K1 Li1 Mg1 O2 (C2/m, No. 12), Be replacing Li, sublattice concentration 1/6 by hybrid DFT (HSE06) → calculated largest Eg near the Fermi energy 4.136 eV, calculated E_LUMO − E_HOMO 0.000 eV
Ta1 Zn3 (P4/mmm, No. 123), Cu replacing Zn (next to 4 Ta and 8 Zn), sublattice concentration 1/24 by DFT (r2SCAN) → density of electronic states g(E) within roughly 0.4 eV on either side of the Fermi level 0.233 states/eV per atom
AuCu5 (Cmmm), neutral Au vacancy, 36-atom cell, Au-rich by DFT (r2SCAN) → ΔEf 1.53 eV
In2GaAl2As5 (C2), (100) surface, 9.2 Å film by DFT (r2SCAN) → avg. NN distance rNN 2.527 Å, film thickness (nucleus to nucleus) 8.293 Å, min. internuclear distance 2.414 Å
Ga1 Ir3 La2 (R3̄m, No. 166), neutral Ga antisite on the Ir site, vs. pure elements, 24 atoms/cell by BEEF-vdW (remark: doubtful: it includes the strain energy of another functional's geometry) → ΔEf 0.70 eV
Au2 Ca1 Zn5 (Immm, No. 71) by SevenNet-l3i5 (machine-learned potential) → lowest Γ-point phonon frequency excluding acoustic modes (imaginary reported as negative) 30.61 cm-1
(001) Au3 Cu2 surface (C2/m, No. 12), 13.4 Å thick film by DFT (r2SCAN) → calculated E_gap 0.00 eV
Cd2Mn3O8 (C2/m), (110) surface, 10.0 Å film by DFT (PBEsol) (remark: not the ground state) → surface energy per unit area 1.08 J/m²
C1 Ta1 Ti3 (C2/m, No. 12), neutral Ta vacancy, 30 atoms/cell by MS1 → density of electronic states g(E) within roughly 0.4 eV on either side of the Fermi level 0.941 states/eV per atom
(100) Cu2 Si2 Y1 surface (I4/mmm, No. 139), 7.9 Å thick film by OFR2 → calculated E_gap 0.00 eV
Al1 C2 Ge1 Mo4 (P6̄m2, No. 187), Pb replacing Ge, sublattice concentration 1/4 by DFT (LDA) → density of electronic states g(E) within roughly 0.4 eV on either side of the Fermi level 0.602 states/eV per atom
La4As2TeS (Imma), (110) surface, 15.3 Å film by BLYP → calculated E_gap 0.00 eV
gamma-InSe (R3m) by hybrid DFT (HSE06) → calculated largest Eg near the Fermi energy 1.157 eV, calculated E_LUMO − E_HOMO 1.157 eV; vs measured: band gap = 1.29 eV (γ)
(100) Br5 Cl1 Cs2 Ti1 surface (I4mm, No. 107), 3.7 Å thick film by DFT (PBEsol) → E_vac − E_CBM 4.49 eV
Zr2Ge (P4/nmm), (100) surface, 9.8 Å film by hybrid DFT (HSE06) → density of electronic states g(E) within roughly 0.2 eV on either side of the Fermi level 0.804 states/eV per atom
Pt2 Sc1 Si2 (P4/nmm, No. 129) by r2SCAN+SOC → calculated E_gap 0.00 eV
(110) Mo8 Ta1 surface (I4/mmm, No. 139), 6.7 Å thick film by EAM (force field) → surface energy per unit area 2.10 J/m²
Ga5Al3As2Sb6 (Pm), neutral Ga-on-Sb antisite (site 6 of 6), 32-atom cell, from the pure elements by GAM (remark: doubtful) → ΔEf 1.12 eV
Ag1 Ru1 Sn4 (Fmmm, No. 69) by vdW-DF2 → density of electronic states g(E) within roughly 0.4 eV on either side of the Fermi level 0.412 states/eV per atom
As8 B2 Ga3 In3 (Pm, No. 6), Cd replacing In (site 2 of 3), sublattice concentration 1/6 by DFT (r2SCAN) → calculated E_LUMO − E_HOMO 0.000 eV
(110) Fe1 Pd1 Rh1 surface (P4/nmm, No. 129), 7.6 Å thick film by hybrid DFT (HSE06) → calculated E_gap 0.00 eV
Bi4 Ge1 Sn1 Te8, Sb replacing Bi (site 1 of 2) in a sheet, x_Sb = 12.5% by hybrid DFT (HSE06) → thickness t measured between outermost atomic centres 11.07 Å, average distance from the impurity site to the 6 nearest atoms 3.091 Å, per-atom area change ΔA/A0 -0.581 %
Ba2 O5 W1 (Pnma, No. 62) by MS1 → calculated largest Eg near the Fermi energy 3.138 eV, calculated E_LUMO − E_HOMO 3.138 eV; vs measured: band gap = 3.9 eV (powder, UV-vis diffuse reflectance)
cubic spinel Ge₃N₄, Re replacing Ge (6-fold site), sublattice concentration 1/12 by r2SCAN+rVV10 (remark: doubtful: it includes the strain energy of another functional's geometry) → energy of substitution 1.61 eV
Au1 La2 Rh3 Sb4 (C222, No. 21) by vdW-DF-cx → density of electronic states g(E) within roughly 0.4 eV on either side of the Fermi level 0.509 states/eV per atom
Pu1 Sb1 (Fm3̄m, No. 225) by DFT (LDA) → volume per atom 28.2 Å³ per atom; vs measured: volume = 30.39 Å³/atom (diffraction)
Mn4 Sc1 Ti1 (F4̄3m, No. 216), neutral Sc antisite on the Ti site, 24 atoms/cell by DFT (r2SCAN) (remark: doubtful) → density of electronic states g(E) within roughly 0.4 eV on either side of the Fermi level 0.969 states/eV per atom, degree of spin polarisation around EF 13.20 %, total spin magnetic moment of the cell 13.17 Bohr magnetons, largest single-site spin moment (m_max) 1.350 Bohr magnetons
(110) Al1 Pd1 Rh1 Zn1 surface (P4mm, No. 99), 8.5 Å thick film by BLYP → density of electronic states g(E) within roughly 0.2 eV on either side of the Fermi level 0.342 states/eV per atom
Sc6P2As3Sb (C2/m) by DFT (r2SCAN) → cell parameter a 16.91 Å, cell parameter along the b axis 3.874 Å, c-axis length 7.797 Å, crystallographic density Dx 4.526 g/cm^3, avg. NN distance rNN 2.679 Å, interaxial angle β in the conventional cell 103.0 degrees
Al3 Nb2 Ru6 Ti1 (I4/mmm, No. 139) by GAM → density of electronic states g(E) within roughly 0.4 eV on either side of the Fermi level 0.570 states/eV per atom
Ga7 P6 Sb1 (R3m, No. 160), neutral P vacancy (site 6 of 6), 42 atoms/cell by hybrid DFT (HSE06) → calculated E_LUMO − E_HOMO 0.000 eV
(101̄0) Al4 Ge2 La1 Ni1 surface (R3̄m, No. 166), 4.7 Å thick film by hybrid DFT (HSE06) → workfunction 4.34 eV